MoZrN (space group P4/mmm) was studied in r2SCAN, where its E_f equals -1.28 eV per atom.

WNiCu₂S₅ (space group P1) was studied in r²SCAN+rVV10, where its volume per atom equals 17.8 Å3/atom.

Ni₃FeGe₃As (space group Pm) was studied in r2SCAN, where its volume per atom equals 13.4 Å3/atom.

MgLiH₃ (space group R3c) was studied in r2SCAN, where its volume per atom equals 9.4 Å3/atom.

Within r2SCAN, B₂O₂S (space group P1) is found to have a volume per atom of 16.9 Å3/atom.

Within r²SCAN+U, VO (space group P63/mmc) is found to have an E_compound − E_competing phases of 34 meV atom⁻¹.

MoPNSe3 (space group C2/m) was studied in r²SCAN+rVV10, where its ρ equals 5.30 g cm⁻³, its E_compound − E_competing phases equals 66 meV atom⁻¹ and its E_coh equals 4.19 eV per atom.

The (10-11) surface of NbN (space group P-62m) was studied in r2SCAN, where its surface formation energy equals 2.42 J/m2.

Zn₂PdCo (space group I4/mmm) was studied in r2SCAN, where its G equals 51 GPa and its Young's modulus equals 137 GPa.

Al₈Co₄Y (space group I4/mmm) was studied in r2SCAN, where its G equals 92 GPa and its Young's modulus equals 222 GPa.

Within r2SCAN, the (0001) face of ordered K₂Hg₀.₅Cd₀.₅As₀.₅P₀.₅ (space group R3m) is found to have a surface formation energy of 0.20 J/m2.

CrAlCoBSe₆ (space group P-3) was studied in r²SCAN+rVV10 (remark: the magnetic order is undecided), where its net magnetic moment μ equals 0.29 μ_B/atom.

Within r²SCAN+U, FeLaPbSrO₆ (space group P2₁) is found to have a volume per atom of 13.5 Å3/atom.

ScMoO4F (space group C2/c) was studied in HSE06, where its volume per atom equals 16.8 Å3/atom.

Cr₃CaCs₄I₁₂ (space group Im-3) was studied in r²SCAN+rVV10, where its G equals 13 GPa and its Young's modulus equals 32 GPa.

Within r²SCAN+rVV10, Cu₂Se₃ (space group P2₁/m) is found to have an E_f of -0.10 eV per atom.

Within r²SCAN+rVV10, HfNiSe₄ (space group P6₃/mmc) is found to have a ρ of 6.94 g cm⁻³, an E_compound − E_competing phases of 112 meV atom⁻¹, an E_coh of 4.57 eV per atom and a N(EF) of 0.29 per eV per atom.

Within r²SCAN+U+rVV10, Cu₃Si₄O₁₀(OH)₂·H₂O (space group P1) is found to have an E_f of -2.00 eV per atom.

VSn₂O₄F (space group P2₁/c) was studied in r²SCAN+rVV10, where its volume per atom equals 13.3 Å3/atom.

Cu₂Mg₅As₄ (space group P-4m2) was studied in r2SCAN, where its energy release (−ΔE) on reactive uptake of N₂ equals 1.11 eV per molecule and its N₂ uptake by weight in the first reaction step equals 3.7 %.

VTi₂LiN₄ (space group I-4m2) was studied in r2SCAN, where its bulk modulus K equals 244 GPa.

Measurements on NiV2O6 (P-1) find a volume of 10.88 Å³/atom (diffraction). NiV2O6 (space group P42/mnm) was studied in r²SCAN+U, where its volume per atom equals 9.8 Å3/atom.

Within r²SCAN+rVV10, TaInF₈ (space group P-1) is found to have a ρ of 4.89 g cm⁻³, an E_compound − E_competing phases of 18 meV atom⁻¹ and an E_coh of 5.02 eV per atom.

Within r²SCAN+rVV10, ZnHfP (space group P4/nmm) is found to have an E_f of -0.77 eV per atom.